Calculations on Cd₂GaIn₃O₈ [R3̄m] with HSE06@PBE yield a computed minimum vertical band gap of 2.488 eV.
With PBE+D3(BJ), we obtain for GaB₃N₃P [P3m1] a computed minimum vertical band gap of 0.718 eV.
With GW (G0W0@PBE), we obtain for ordered Sc₀.₅Al₀.₅N [P4/mmm] (+3% biaxial (100) strain at constant perpendicular cell length) a computed minimum vertical band gap of 1.706 eV.
Calculations on Al₂CS [R3m] (uniaxial [11̄00] strain of +0.5%) with HSE06@PBE yield a computed minimum vertical band gap of 2.752 eV.
Calculations on Mg4CBr4 [I4/mmm] with GGA-PBEsol yield a computed minimum vertical band gap of 0.903 eV.
Calculations on ordered Ge₀.₆₂₅Si₀.₃₇₅ [P3m1] (uniaxial [112̄0] strain of -0.5%) with PW91 yield a computed minimum vertical band gap of 0.294 eV.
Calculations on ordered Mg₀.₅Zn₀.₅O [Pmmn] with HSEsol yield a computed minimum vertical band gap of 3.958 eV. Experimentally, Mg0.5Zn0.5O (alloy, P63mc) has a band gap of 4.5 eV (film).
Calculations on Al2TeSe [R3m] with r²SCAN+rVV10 yield a computed minimum vertical band gap of 1.771 eV.
With HSE06@PBE, we obtain for ordered Hf₀.₅Zr₀.₅O₂ [P4̄m2] (+0.8% isotropic strain within the (001) plane) a computed minimum vertical band gap of 6.262 eV.
With GGA-PBEsol, we obtain for Cs2PbGeI6 [Fm-3m] (+1% biaxial strain in the (001) plane) a computed minimum vertical band gap of 0.779 eV.
Calculations on KBiAlTaO6 [P4mm] with HSE06@PBE yield a computed minimum vertical band gap of 4.645 eV.
Calculations on ordered Cd₀.₅Zn₀.₅S [R3m] with GGA-PBE yield a computed minimum vertical band gap of 1.256 eV.